According to r²SCAN, NaMnMoN3 (space group Cc) has an energy of formation of -0.56 eV/atom. At the r²SCAN level, NaPt2Zn3 (space group P6/mmm) shows a volume of 17.2 Å³/atom. According to r²SCAN, orthorhombic In₄PtLa (space group #63) has a calculated band gap of 0.00 eV. At the r²SCAN+U level, tetragonal V₄K₂O₉ (space group #82) (remark: the magnetic order is undecided) shows a net moment of 0.27 μB/atom. According to HSE06, rhombohedral Bi₂Au₃Cs₃ (space group #166) has a calculated least direct gap of 1.76 eV. According to r²SCAN, monoclinic Ga₂Np (space group #12) has an energy of formation of -0.55 eV/atom. At the r²SCAN+rVV10 level, ilmenite (iron titanium trioxide) shows a largest atomic moment of 3.50 μB, a magnetisation of 0.92 T and a lead of parallel spins over the best other order of 25 meV per magnetic atom. When it is measured, the ordered moment is 4 μB (ilmenite, for Fe). According to r²SCAN+rVV10, triclinic TcCdI₂Cl₄ (space group #2) has a density of 4.62 g/cm³ and a cohesive energy of 2.87 eV/atom. According to r²SCAN, tetragonal FeCuCa₂O₃Se (space group #129) has a density of 4.81 g/cm³, an energy above competing phases of 11 meV/atom and a cohesive energy of 5.05 eV/atom. According to PBE, cubic Pt₄ULa (space group #216) has a net moment of 0.46 μB/atom. At the G₀W₀@r²SCAN, before the exciton level, magnesium metasilicate perovskite shows a calculated band gap by G0W0, before the exciton of 9.53 eV. According to r²SCAN+rVV10, PrBr3 (space group P63/m) has a volume of 30.3 Å³/atom. Experiment gives it a volume of 29.59 Å³/atom (diffraction). At the r²SCAN level, YbAuIn4 (space group Cmcm) shows a density of 9.50 g/cm³, an energy above competing phases of 35 meV/atom, a cohesive energy of 2.93 eV/atom and a states at Fermi level of 0.34 per eV per atom. According to r²SCAN+rVV10, BC3 (space group P6/mmm) has a volume of 10.6 Å³/atom. According to GW (G₀W₀@r²SCAN), monoclinic ReBe₃ZnN₅ (space group #4) has a calculated band gap of 2.39 eV. At the PBE level, hexagonal LaBa₃Te₅ (space group #193) shows an energy of formation of -1.59 eV/atom. According to r²SCAN, K3Os2Ta2O13 (space group I4/mmm) has a largest atomic moment of 0.30 μB, a magnetisation of 0.00 T, a size of the spin polarisation at Fermi level of 0.0 % and a lead of parallel spins over the best other order of -1 meV per magnetic atom. According to r²SCAN, Li2EuNbO2N2 (space group Fmm2) has a calculated least direct gap of 0.51 eV. According to r²SCAN, tetragonal FeRbBr₃ (space group #140) has an energy of formation of -1.22 eV/atom. According to r²SCAN, orthorhombic Nb₅BC₄ (space group #63) has a volume of 11.3 Å³/atom. At the r²SCAN+rVV10 level, PbGe7Te8 (space group R3m) shows a density of 6.42 g/cm³ and a cohesive energy of 3.31 eV/atom. At the r²SCAN+rVV10 level, Rb3Lu3Te2S4 (space group R-3m) shows a calculated band gap of 0.78 eV. According to r²SCAN, hexagonal RhTaSi (space group #189) has a net moment of 0.00 μB/atom. According to PBE, rhombohedral trimagnesium dibismuthide (space group #155) has a calculated band gap of 0.00 eV. In the lab, Mg3Bi2 (amorphous) shows an optical gap of 0.26 eV (film, 85 K, as deposited, unannealed, optical absorption). According to PBE, orthorhombic disodium peroxide (space group #71) has a shear modulus of 24 GPa and a Young's modulus of 61 GPa. According to r²SCAN+rVV10, orthorhombic Rb₃AsSe₄ (space group #62) has a bulk modulus of 17 GPa. At the PBE level, Eu2GeS4 (space group P21) shows a calculated least direct gap of 0.16 eV. According to r²SCAN, orthorhombic TiYS₃ (space group #63) has a density of 3.99 g/cm³, an energy above competing phases of 44 meV/atom and a cohesive energy of 5.51 eV/atom. According to r²SCAN, tetragonal Ni₄TaTi (space group #123) (element: H) has a mean binding energy of the H that fills it of 0.16 eV. At the r²SCAN level, Ce4AuN4Br3 (space group Amm2) shows a bulk modulus of 43 GPa. According to r²SCAN+DMFT on the frontier bands at 600 K, tetragonal FeMgF₆ (space group #102) (bands: r2scan, kelvin: 600) has an instantaneous local moment along one axis by DMFT on the frontier bands of 3.99 μB. At the r²SCAN+U level, monoclinic MnCa₂O₃ (space group #12) shows a density of 3.96 g/cm³ and an energy above competing phases of 23 meV/atom.